## NaCl-type caesium fluoride, -3% biaxial strain in the (001) plane
HSE06@PBE results
calculated band gap: 7.5 eV
experiment: unstrained CsF (Fm-3m): band gap = 9.9 eV